Crystal & Space group & Functional & Result & expt. \\
\hline
CsPbF3 & P1 & r2SCAN+rVV10 & magnetic moment 0.0 μ_B/atom & - \\
Zr(SCN)2S & P-1 & r2SCAN+rVV10 & static dielectric constant κ 15 & - \\
orthorhombic CuNi₂Ti & Pmmn, #59 & r2SCAN & magnetic moment 0.0 μ_B/atom & - \\
tetragonal PbLiSb & P4₂/mmc, #131 & r2SCAN & E_compound − E_competing phases 103 meV atom⁻¹; electronic density of states at the Fermi level N(EF) 0.04 per eV per atom & - \\
GaThN & P4/nmm & r2SCAN+rVV10 & ratio of the second-largest to the largest principal plasma energy 1 & - \\
rhombohedral InTi₄B₄C & R3m, #160 & r2SCAN & volume per atom 11 Å^3/atom & - \\
tetragonal Bi₂Pd & I4/mcm, #140 & r2SCAN+rVV10 & volume per atom 24 Å^3/atom & Bi2Pd (I4/mmm): volume = 24.46 Å³/atom (diffraction) \\
orthorhombic TiPtO₄ & Cmmm, #65 & r2SCAN & mass per unit volume 7.96 g/cm³; E_compound − E_competing phases 14 meV atom⁻¹; cohesive energy per atom 5.58 eV atom⁻¹ & - \\
rhombohedral Sn₅Nb₃Cs₂Br & R3̄m, #166 & r2SCAN & ΔHf -0.4 eV atom⁻¹ & - \\
Bi2Sb & P-3m1 & r2SCAN & bandwidth of hyperbolic dispersion 0.00 eV; CIELAB chroma C*ab 0.00; perceptual lightness L* 99; CIELAB a* 0.00; b* (yellowness/blueness) 0.00; smallest principal plasma frequency ħω_p 10.77 eV & - \\
rhombohedral PbNaF₃ & R3c, #161 & PBEsol & maximum longitudinal piezoelectric stress coefficient 1.07 C m⁻²; piezoelectric charge coefficient d33 along the direction of its maximum 29.4 pC/N; maximum longitudinal piezoelectric voltage coefficient 181.0 mV m/N; highest piezoelectric charge constant in shear 52.6 pC/N; hydrostatic piezoelectric strain constant 19.2 pC/N; max. k_t² 14.9 % & - \\
Ra3Ba2Ge3 & I-42m & r2SCAN & magnetic moment 0.0 μ_B/atom & - \\
KCl3 & Pa-3 & DD-r2SCANH & excess of the smallest direct bandgap over the fundamental bandgap at the DD-r2SCANH level 0.03 eV & - \\
CsAuBrCl2 & I4/mmm & HSE06 & calculated minimum direct energy gap 1.14 eV & - \\
CaRh2P2 & I4/mmm & r2SCAN, for the best-conducting or the mean polarisation & lowest plasmon energy (best-conducting or mean polarization) 17.16 eV & - \\
AuZnGe & F-43m & LDA & magnetic moment 0.0 μ_B/atom & - \\